Formula	Symmetry	System	Functional	Result	lab value
NiW	P4/mmm	at the lattice parameters of NiFe	PET-OMat-S (machine-learned potential)	elastic constant C44 275.8 GPa	-
fcc yttrium	-	-	DFT (r2SCAN)	elastic constant C44 27.58 GPa	-
GaY2N3	P3m1	-	PET-OMAD-S (machine-learned potential)	elastic constant C44 46.96 GPa; Poisson's ratio (Hill average) 0.381; longitudinal speed of sound in a polycrystal 5.664 km/s; transverse speed of sound in a polycrystal 2.481 km/s; elastic Debye temperature 333.5 K	-
Mg2ZrSnO6	P4/mmm	-	SevenNet-l3i5 (machine-learned potential)	elastic constant C44 44.00 GPa	-
LaNi3B4O12	R32	-	SevenNet-0 (machine-learned potential)	elastic constant C44 25.15 GPa; Poisson's ratio (Hill average) 0.413; longitudinal speed of sound in a polycrystal 5.212 km/s; transverse speed of sound in a polycrystal 2.005 km/s; elastic Debye temperature 308.7 K	-
CSi9	R3m	-	PET-OMAD-S (machine-learned potential)	elastic constant C44 48.05 GPa; Poisson's ratio (Hill average) 0.269; Vickers hardness (empirical estimate) 8.022 GPa; longitudinal speed of sound in a polycrystal 8.291 km/s; transverse speed of sound in a polycrystal 4.662 km/s; elastic Debye temperature 589.4 K	-
Li6CuGa	P-6m2	-	PET-OMAD-S (machine-learned potential)	elastic constant C44 9.30 GPa; Poisson's ratio (Hill average) 0.330; longitudinal speed of sound in a polycrystal 3.957 km/s; transverse speed of sound in a polycrystal 1.992 km/s; elastic Debye temperature 267.0 K	-
delafossite copper indium oxide	R-3m	-	DFT (r2SCAN)	elastic constant C44 18.90 GPa; Poisson's ratio (Hill average) 0.371; longitudinal speed of sound in a polycrystal 5.502 km/s; transverse speed of sound in a polycrystal 2.492 km/s; elastic Debye temperature 349.9 K	-
TiCo3O6	R3	-	MACE-MPA-0 (machine-learned potential)	elastic constant C44 46.61 GPa; Poisson's ratio (Hill average) 0.344; longitudinal speed of sound in a polycrystal 6.413 km/s; transverse speed of sound in a polycrystal 3.130 km/s; elastic Debye temperature 484.9 K	-
Li2TaNbO6	R-3	-	MACE-MPA-0+D3(BJ) (machine-learned potential)	elastic constant C44 106.7 GPa	-
CoPtPd	P3m1	-	EAM (force field)	elastic constant C44 61.70 GPa; Poisson's ratio (Hill average) 0.366; longitudinal speed of sound in a polycrystal 4.768 km/s; transverse speed of sound in a polycrystal 2.190 km/s; elastic Debye temperature 307.5 K	-
RhPtPb4	I422	-	PET-OMAD-S (machine-learned potential)	elastic constant C44 18.21 GPa; Poisson's ratio (Hill average) 0.365; longitudinal speed of sound in a polycrystal 2.895 km/s; transverse speed of sound in a polycrystal 1.334 km/s; elastic Debye temperature 158.8 K	-
CdZn2S2Te	P3m1	-	Stillinger-Weber (force field)	elastic constant C44 26.31 GPa	-
HfTaC2	P4/mmm	-	SevenNet-l3i5 (machine-learned potential)	elastic constant C44 142.8 GPa	-
rock-salt scandium monoantimonide	Fm-3m	-	revTPSS	elastic constant C44 23.52 GPa	-
Ag2InGaS4	I-4	-	PET-MAD-S 1.6+D3(BJ) (machine-learned potential)	elastic constant C44 18.42 GPa; Poisson's ratio (Hill average) 0.390; longitudinal speed of sound in a polycrystal 4.092 km/s; transverse speed of sound in a polycrystal 1.736 km/s; elastic Debye temperature 206.6 K	-
NiCu7In4	P-3m1	-	PET-OMat-S (machine-learned potential)	elastic constant C44 16.15 GPa; Poisson's ratio (Hill average) 0.417; longitudinal speed of sound in a polycrystal 3.845 km/s; transverse speed of sound in a polycrystal 1.451 km/s; elastic Debye temperature 198.9 K	-
SnGeS2	P4/mmm	-	PET-OMAD-S (machine-learned potential)	elastic constant C44 14.22 GPa; Poisson's ratio (Hill average) 0.319; longitudinal speed of sound in a polycrystal 4.619 km/s; transverse speed of sound in a polycrystal 2.382 km/s; elastic Debye temperature 286.0 K	-
ZnGa2Se4 (zinc selenogallate)	I-4	at the lattice parameters of ZnIn2Se4	PET-OMAD-S (machine-learned potential)	elastic constant C44 25.72 GPa; Poisson's ratio (Hill average) 0.157; longitudinal speed of sound in a polycrystal 3.320 km/s; transverse speed of sound in a polycrystal 2.117 km/s; elastic Debye temperature 232.5 K	-
GeSi11	P3m1	-	MACE-MPA-0 (machine-learned potential)	elastic constant C44 42.01 GPa	-
BaSnRu2O6	P4/mmm	-	SevenNet-l3i5 (machine-learned potential)	elastic constant C44 52.67 GPa	-
B2 CoAl	Pm-3m	-	DFT (PBE)	elastic constant C44 141.3 GPa; Poisson's ratio (Hill average) 0.246; longitudinal speed of sound in a polycrystal 7.280 km/s; transverse speed of sound in a polycrystal 4.223 km/s; elastic Debye temperature 616.4 K	Debye temperature = 630 K (calorimetric, adiabatic low-temperature calorimetry)
Ge3C	R3m	-	PET-OMat-S (machine-learned potential)	elastic constant C44 48.50 GPa; Poisson's ratio (Hill average) 0.262; Vickers hardness (empirical estimate) 6.974 GPa; longitudinal speed of sound in a polycrystal 5.144 km/s; transverse speed of sound in a polycrystal 2.921 km/s; elastic Debye temperature 371.5 K	-
fcc platinum	-	-	DFT (PBEsol)	elastic constant C44 83.82 GPa; Poisson's ratio (Hill average) 0.388; longitudinal speed of sound in a polycrystal 4.174 km/s; transverse speed of sound in a polycrystal 1.784 km/s; elastic Debye temperature 243.1 K	C44 = 76.5 GPa (single crystal, 300 K), Poisson's ratio = 0.39 (298 K), longitudinal speed of sound = 4.131 km/s (298 K, quasi-isotropic), transverse speed of sound = 1.67 km/s (298 K), Debye temperature = 237 K (compiled low-temperature limit)
blue gold (AuIn2)	-	-	DFT (PBEsol)	elastic constant C44 25.76 GPa; Poisson's ratio (Hill average) 0.360; longitudinal speed of sound in a polycrystal 3.172 km/s; transverse speed of sound in a polycrystal 1.484 km/s; elastic Debye temperature 174.6 K	Debye temperature = 187 K (CaF2 type, calorimetric, from 1.4-4.2 K heat capacity, low-temperature calorimetry)
TiTaO4	I-4m2	-	SevenNet-0 (machine-learned potential)	elastic constant C44 31.15 GPa; Poisson's ratio (Hill average) 0.387; longitudinal speed of sound in a polycrystal 5.481 km/s; transverse speed of sound in a polycrystal 2.350 km/s; elastic Debye temperature 339.6 K	-
ZnSe (zinc(II) selenide)	P63mc	at the lattice parameters of ZnS	PET-MAD-S 1.6 (machine-learned potential)	elastic constant C44 20.47 GPa; Poisson's ratio (Hill average) 0.401; longitudinal speed of sound in a polycrystal 5.000 km/s; transverse speed of sound in a polycrystal 2.035 km/s; elastic Debye temperature 254.3 K	unstrained ZnSe (F-43m): longitudinal speed of sound = 4.37 km/s, transverse speed of sound = 2.46 km/s, Debye temperature = 276 K (calorimetric, T→0 limit from published cryogenic heat capacities); unstrained ZnSe (sphalerite, F-43m): Poisson's ratio = 0.28 (CVD material)
In2GaAs3	P3m1	-	PET-MAD-S 1.6 (machine-learned potential)	elastic constant C44 26.09 GPa; Poisson's ratio (Hill average) 0.285; Vickers hardness (empirical estimate) 4.343 GPa; longitudinal speed of sound in a polycrystal 4.188 km/s; transverse speed of sound in a polycrystal 2.296 km/s; elastic Debye temperature 255.3 K	-
Cu (copper)	Fm-3m	-	DFT (PBE)	elastic constant C44 79.69 GPa; Poisson's ratio (Hill average) 0.338; longitudinal speed of sound in a polycrystal 4.884 km/s; transverse speed of sound in a polycrystal 2.414 km/s; elastic Debye temperature 353.0 K	C44 = 75 GPa (single crystal, 300 K), Poisson's ratio = 0.35 (298 K), longitudinal speed of sound = 4759 m/s, or 4.759 km/s (293 K), transverse speed of sound = 2.25 km/s (torsion wave in bar), Debye temperature = 345 K (approximate)
LiMg2Cd3O8	R3m	-	SevenNet-0 (machine-learned potential)	elastic constant C44 21.86 GPa; Poisson's ratio (Hill average) 0.363; longitudinal speed of sound in a polycrystal 4.896 km/s; transverse speed of sound in a polycrystal 2.270 km/s; elastic Debye temperature 322.5 K	-
rutile TiO2	P42/mnm	-	MACE-MPA-0+D3(BJ) (machine-learned potential)	elastic constant C44 110.5 GPa; Poisson's ratio (Hill average) 0.293; longitudinal speed of sound in a polycrystal 8.995 km/s; transverse speed of sound in a polycrystal 4.865 km/s; elastic Debye temperature 738.7 K	C44 = 120 GPa (rutile, single crystal), Poisson's ratio = 0.29 (rutile), longitudinal speed of sound = 9.262 km/s (rutile, single crystal, 298 K, Hill average from single-crystal constants, ultrasonic pulse), transverse speed of sound = 5.15 km/s (rutile, polycrystal), Debye temperature = 758 K (rutile, single crystal, calorimetric, low-temperature limit, helium range)
Mg2HgSeTe2	I-4m2	-	MACE-MPA-0 (machine-learned potential)	elastic constant C44 19.22 GPa; Poisson's ratio (Hill average) 0.326; longitudinal speed of sound in a polycrystal 3.363 km/s; transverse speed of sound in a polycrystal 1.708 km/s; elastic Debye temperature 177.8 K	-